Simulation summary

Formula & Symmetry & Case & Method & Remark & Result & measured \\
\hline
ScZr$_{4}$Ir$_{2}$Cu$_{3}$Sn$_{5}$ & C2, no. 5 & - & QSGW with the vertex & - & fundamental gap from vertex-corrected quasiparticle self-consistent GW 0.21 eV; minimum direct band gap from QSGW with vertex corrections 0.53 eV & - \\
vanadium oxide (V$_{2}$O$_{5}$) & C2/m, no. 12 & - & r2SCAN+U+rVV10 & - & K$_{0}$ 101 GPa & V2O5 (Pmmn): bulk modulus 50 GPa \\
Y6Mg23 & Fm-3m & - & r2SCAN & - & ΔH$_{f}$ -0.1 eV/atom & - \\
KNaSrTeI$_{2}$ & Ibam, no. 72 & - & r2SCAN+rVV10 & - & ΔH$_{f}$ -1.7 eV/atom & - \\
bismuth sulfide (BiS$_{2}$) & C2/m, no. 12 & scheme: MBD-FI, parts: layers & HSE06+TS (on r2SCAN+rVV10's structures) & - & interlayer binding energy at the HSE06+TS level 24.2 meV/Å^2 & - \\
KBa$_{12}$Sr$_{3}$Ir$_{8}$Ta$_{8}$O$_{48}$ & F$\bar{4}$3m, no. 216 & - & PBEsol & - & volume 13 Å³/atom & - \\
CoMoN2 & P63/mmc & - & r2SCAN & - & K$_{0}$ 277 GPa & - \\
AlHfTaO6 & P42nm & - & HSE06 & - & volume 11 Å³/atom & - \\
Sr2La3Ge3 & P63/mcm & - & r2SCAN & - & volume 32 Å³/atom & - \\
Fe-Ga compound FeGa & R$\bar{3}$m, no. 166 & (11$\bar{2}$0) facet & r2SCAN & - & work function 4.6 eV & - \\
ordered Ga$_{0.5}$Al$_{0.5}$GeTe$_{0.25}$Se$_{0.75}$ & R3m, no. 160 & - & r2SCAN+rVV10 & - & K$_{0}$ 36 GPa & - \\
NiAs-type PtSb(10$\bar{1}$0) & P6$_{3}$/mmc, no. 194 & sites: 2 & the study of adsorption in the RPA (on RPBE's orbitals and structures) & - & RPA energy of H at the top site relative to its most stable non-top site 0.46 eV; RPA site-preference energy of CO (top minus best other site) 0.17 eV & - \\
Nb4O5 & P42/nmc & - & HSE06 & - & calculated VBM–CBM gap 0.9 eV & - \\
palladium indium boride (Pd$_{6}$In$_{2}$B) & P6$_{3}$mc, no. 186 & (10$\bar{1}$0) facet & PBEsol & - & specific surface energy 1.6 J m⁻² & - \\
Ta-Re compound Ta$_{3}$Re$_{2}$ & I4/mmm, no. 139 & treated as non-magnetic & r2SCAN & - & density 18.42 g cm⁻³; cohesive energy per atom 8.16 eV/atom; electronic DOS g(E$_{F}$) 0.238 per eV per atom & - \\
PbCu$_{6}$MnW$_{8}$O$_{32}$ & P1, no. 1 & - & r2SCAN+U & - & ΔH$_{f}$ -1.8 eV/atom & - \\
CaGeO$_{3}$ & C2/c, no. 15 & - & r2SCAN & - & K$_{0}$ 95 GPa & CaGeO3 (GdFeO3-type perovskite, Pnma): bulk modulus 194 GPa (isothermal, from high-pressure compression) \\
TlLa3O6 & Ia-3 & - & HSE06 & - & calculated VBM–CBM gap 2.3 eV & - \\
YAP (YAlO$_{3}$) & - & (120) facet & r2SCAN & - & specific surface energy 1.8 J m⁻² & - \\
AlB2-type MgB2 & P6/mmm & (10-13) surface & r2SCAN & - & specific surface energy 2.0 J m⁻² & - \\
Mo-Ir-Pt compound MoIr$_{2}$Pt$_{6}$ & P$\bar{3}$1m, no. 162 & (2$\bar{1}$$\bar{1}$1) facet & r2SCAN & - & work function 5.5 eV & - \\
potassium indium telluride (KInTe$_{2}$) & I$\bar{4}$2d, no. 122 & - & r2SCAN+rVV10 & - & volume 39 Å³/atom & KInTe2 (I4/mcm): volume 33.78 Å³/atom (296 K, diffraction) \\
potassium tin germanide (KSn$_{2}$Ge$_{3}$) & R$\bar{3}$m, no. 166 & - & r2SCAN & - & ΔH$_{f}$ 0.0 eV/atom & - \\
Na4Mg2Sn6B9N9Se16 & P-6m2 & - & r2SCAN+rVV10 & - & calculated VBM–CBM gap 0.8 eV & - \\
iron gallium boride (Fe$_{3}$GaB) & C2/m, no. 12 & - & r2SCAN & - & density 7.47 g cm⁻³; E$_{hull}$ (compound itself excluded from the hull) 84 meV per atom; cohesive energy per atom 4.71 eV/atom; electronic DOS g(E$_{F}$) 0.37 per eV per atom & - \\
cobalt tantalum nitride (Co$_{2}$TaN$_{3}$) & Cmc2$_{1}$, no. 36 & - & r2SCAN & - & magnetic moment 0.0 μB/atom & - \\
yavapaiite-type BaTi(PO$_{4}$)$_{2}$ & - & Ag in an interstitial position (Ag$_{i}$) & r2SCAN & - & volume change on inserting one Ag atom 12.2 Å^3; change in the cell's net magnetic moment due to a single silver interstitial 1 μB & - \\
lutetium oxide (Lu$_{3}$O) & P$\bar{3}$m1, no. 164 & - & r2SCAN & - & calculated VBM–CBM gap 0.0 eV & - \\
SiC & P$\bar{3}$m1, no. 164 & treated as non-magnetic & r2SCAN & - & density 3.19 g cm⁻³; cohesive energy per atom 6.37 eV/atom & SiC (4H, P63mc): density 3.2 g/cm³; SiC (phase not stated): cohesive energy 1190 kJ/mol \\
indium gallium oxide (InGaO$_{3}$) & Pna2$_{1}$, no. 33 & - & r2SCAN & - & density 6.48 g cm⁻³; E$_{hull}$ (compound itself excluded from the hull) 38 meV per atom; cohesive energy per atom 4.69 eV/atom & - \\
SrCdSiSe$_{4}$(110) & Ama2, no. 40 & against: water & r2SCAN & - & VBM depth below vacuum (semi-local functional) 5.98 eV; electron affinity (semilocal DFT) 3.43 eV & - \\
Hf$_{2}$Ta$_{4}$Os$_{2}$Rh$_{5}$Sb$_{5}$Te$_{2}$(001) & C2, no. 5 & - & r2SCAN & may be polar & specific surface energy 1.4 J m⁻² & - \\